First-principles data

In experiments on MoSe2 (P63/mmc), the C33 is 54.9 GPa (femtosecond pump-probe), the C44 is 18.8 GPa (single crystal, micro-Brillouin light scattering) and the C66 is 71 GPa (single crystal, micro-Brillouin light scattering). 2H-MoSe2 was studied in GGA-PBEsol, where its single-crystal elastic constant C33 equals 28.4 GPa, its single-crystal elastic constant C44 equals 13.3 GPa and its single-crystal elastic constant C66 equals 70.9 GPa.

Within r2SCAN+D4, orthorhombic CdSb (space group Pbca, No. 61) is found to have a single-crystal elastic constant C33 of 77.4 GPa, a single-crystal elastic constant C44 of 14.7 GPa and a single-crystal elastic constant C66 of 24.0 GPa.

Experiment gives LiH (Fm-3m) a C44 of 42.4 GPa (single crystal, ultrasonic sound velocity). Within vdW-DF2, rock-salt LiH is found to have a single-crystal elastic constant C33 of 66.2 GPa, a single-crystal elastic constant C44 of 52.9 GPa and a single-crystal elastic constant C66 of 52.9 GPa.

Experimentally, Y2Ti2O7 (Fd-3m) has a C44 of 97.18 GPa (single crystal, resonant ultrasound spectroscopy). Within GGA-PBEsol, pyrochlore Y2Ti2O7 (space group Fd-3m, No. 227) is found to have a single-crystal elastic constant C33 of 352 GPa, a single-crystal elastic constant C44 of 101 GPa and a single-crystal elastic constant C66 of 101 GPa.

Experimentally, Rh (Fm-3m) has a C44 of 184 GPa (fcc, 300 K). fcc Rh was studied in revTPSS, where its single-crystal elastic constant C33 equals 473 GPa, its single-crystal elastic constant C44 equals 216 GPa and its single-crystal elastic constant C66 equals 216 GPa.

ZrGeO4 (space group I41/a) was studied in r2SCANh, where its single-crystal elastic constant C33 equals 332 GPa, its single-crystal elastic constant C44 equals 83.4 GPa and its single-crystal elastic constant C66 equals 113 GPa.

spinel ZnCr2S4 (space group Fd-3m, No. 227) was studied in B3LYP, where its single-crystal elastic constant C33 equals 136 GPa, its single-crystal elastic constant C44 equals 55.1 GPa and its single-crystal elastic constant C66 equals 55.1 GPa.

Experimentally, ZnO (P63mc) has a C33 of 210.6 GPa (single crystal), a C44 of 42.47 GPa and a C66 of 44.6 GPa (wurtzite). Within revPBE+D3, wurtzite ZnO (space group P63mc) is found to have a single-crystal elastic constant C33 of 200 GPa, a single-crystal elastic constant C44 of 32.7 GPa and a single-crystal elastic constant C66 of 35.3 GPa.

Within SCAN, hexagonal Bi2Ge3O9 (space group P63/m, No. 176) is found to have a single-crystal elastic constant C33 of 74.5 GPa, a single-crystal elastic constant C44 of 30.4 GPa and a single-crystal elastic constant C66 of 44.9 GPa.

AlB2-type ScB2 (space group P6/mmm) was studied in GGA-PBEsol, where its single-crystal elastic constant C33 equals 387 GPa, its single-crystal elastic constant C44 equals 195 GPa and its single-crystal elastic constant C66 equals 233 GPa.

trigonal LiCaAlF6 (space group P-31c, No. 163) was studied in rVV10, where its single-crystal elastic constant C33 equals 107 GPa, its single-crystal elastic constant C44 equals 52.0 GPa and its single-crystal elastic constant C66 equals 38.0 GPa.

Experimentally, Ba (Im-3m) has a C44 of 9.5 GPa (300 K, inelastic neutron scattering). Ba (space group Im-3m) was studied in GGA-PBEsol, where its single-crystal elastic constant C33 equals 12.6 GPa, its single-crystal elastic constant C44 equals 11.2 GPa and its single-crystal elastic constant C66 equals 11.2 GPa.

Within r2SCAN+D4, LiCrGe2O6 (space group P21/c) is found to have a single-crystal elastic constant C33 of 179 GPa, a single-crystal elastic constant C44 of 63.4 GPa and a single-crystal elastic constant C66 of 72.4 GPa.

Experimentally, GdB6 (Pm-3m) has a C44 of 42 GPa (single crystal, 200 K, ultrasonic). Within HSE06 hybrid DFT, cubic GdB6 (space group Pm-3m, No. 221) is found to have a single-crystal elastic constant C33 of 490 GPa, a single-crystal elastic constant C44 of 54.3 GPa and a single-crystal elastic constant C66 of 54.3 GPa.

In the lab, GeO2 (P42/mnm) shows a C33 of 599.4 GPa (single crystal, ultrasonics), a C44 of 161.5 GPa (rutile structure, 298 K) and a C66 of 258.4 GPa (rutile structure, 298 K). Within r2SCANh, rutile GeO2 (space group P42/mnm, No. 136) is found to have a single-crystal elastic constant C33 of 615 GPa, a single-crystal elastic constant C44 of 165 GPa and a single-crystal elastic constant C66 of 272 GPa.

tetragonal CeVO4 (space group I41/amd, No. 141) was studied in optB86b-vdW, where its single-crystal elastic constant C33 equals 285 GPa, its single-crystal elastic constant C44 equals 39.3 GPa and its single-crystal elastic constant C66 equals 10.4 GPa.

rock-salt LaTe was studied in r2SCAN+D3, where its single-crystal elastic constant C33 equals 155 GPa, its single-crystal elastic constant C44 equals 9.3 GPa and its single-crystal elastic constant C66 equals 9.3 GPa.

Within HSE06+D3, rutile CoF2 (remark: D3 may have made this false; near a switch in D3) is found to have a single-crystal elastic constant C33 of 207 GPa, a single-crystal elastic constant C44 of 40.1 GPa and a single-crystal elastic constant C66 of 92.0 GPa.

Experimentally, BAs (F-43m) has a C44 of 149 GPa (zinc blende, single crystal, 300 K, picosecond ultrasonics with literature bulk modulus). Within HSEsol, cubic BAs (space group F-43m) is found to have a single-crystal elastic constant C33 of 302 GPa, a single-crystal elastic constant C44 of 164 GPa and a single-crystal elastic constant C66 of 164 GPa.

Experiment gives NdB6 (Pm-3m) a C44 of 59 GPa (single crystal, 200 K, ultrasonic). Within RPBE, cubic NdB6 (space group Pm-3m, No. 221) is found to have a single-crystal elastic constant C33 of 444 GPa, a single-crystal elastic constant C44 of 62.7 GPa and a single-crystal elastic constant C66 of 62.7 GPa.

Within vdW-DF-cx, chalcopyrite CuInSe2 is found to have a single-crystal elastic constant C33 of 77.3 GPa, a single-crystal elastic constant C44 of 29.5 GPa and a single-crystal elastic constant C66 of 29.4 GPa.

As measured, Ti (P63/mmc) has a C33 of 181 GPa (hcp), a C44 of 46.7 GPa (hexagonal, single crystal, 293 K) and a C66 of 35 GPa (hcp). Within optB88-vdW, α-Ti is found to have a single-crystal elastic constant C33 of 189 GPa, a single-crystal elastic constant C44 of 39.9 GPa and a single-crystal elastic constant C66 of 47.9 GPa.

monoclinic NaVSi2O6 (space group C2/c, No. 15) was studied in rVV10, where its single-crystal elastic constant C33 equals 260 GPa, its single-crystal elastic constant C44 equals 59.7 GPa and its single-crystal elastic constant C66 equals 91.1 GPa.

Within optB88-vdW, orthorhombic CsSCN (space group Pnma, No. 62) is found to have a single-crystal elastic constant C33 of 32.5 GPa, a single-crystal elastic constant C44 of 2.8 GPa and a single-crystal elastic constant C66 of 3.9 GPa.

Experimentally, ZrB2 (P6/mmm) has a C33 of 436.1 GPa (single crystal, 300 K), a C44 of 247.5 GPa (single crystal, 300 K) and a C66 of 255.4 GPa (single crystal, 300 K, rectangular parallelepiped resonance). Within rev-vdW-DF2, AlB2-type ZrB2 (space group P6/mmm) is found to have a single-crystal elastic constant C33 of 436 GPa, a single-crystal elastic constant C44 of 255 GPa and a single-crystal elastic constant C66 of 252 GPa.

As measured, TmPO4 (I41/amd) has a C44 of 67 GPa (zircon, earlier measurement) and a C66 of 16 GPa (zircon, earlier measurement). tetragonal TmPO4 (space group I41/amd, No. 141) was studied in GGA-PBEsol, where its single-crystal elastic constant C33 equals 389 GPa, its single-crystal elastic constant C44 equals 82.4 GPa and its single-crystal elastic constant C66 equals 22.3 GPa.

Within r2SCAN0, rock-salt BaSe (space group Fm-3m) is found to have a single-crystal elastic constant C33 of 90.3 GPa, a single-crystal elastic constant C44 of 17.1 GPa and a single-crystal elastic constant C66 of 17.1 GPa.

Within AM05, B1 CaSe is found to have a single-crystal elastic constant C33 of 112 GPa, a single-crystal elastic constant C44 of 27.4 GPa and a single-crystal elastic constant C66 of 27.4 GPa.

Within r2SCAN+D3, chalcopyrite CdSnAs2 (space group I-42d, No. 122) is found to have a single-crystal elastic constant C33 of 77.4 GPa, a single-crystal elastic constant C44 of 35.7 GPa and a single-crystal elastic constant C66 of 34.5 GPa.

half-Heusler HfNiSn was studied in BLYP, where its single-crystal elastic constant C33 equals 206 GPa, its single-crystal elastic constant C44 equals 65.0 GPa and its single-crystal elastic constant C66 equals 65.0 GPa.

Measurements on Zn (P63/mmc) find a C33 of 62.3 GPa (hexagonal, single crystal), a C44 of 38.8 GPa (single crystal, 300 K) and a C66 of 63 GPa (single crystal). Within RPBE, hexagonal close-packed Zn is found to have a single-crystal elastic constant C33 of 47.1 GPa, a single-crystal elastic constant C44 of 28.1 GPa and a single-crystal elastic constant C66 of 56.8 GPa.

Within PBE+D3, ThMn12-type TiBe12 is found to have a single-crystal elastic constant C33 of 329 GPa, a single-crystal elastic constant C44 of 144 GPa and a single-crystal elastic constant C66 of 131 GPa.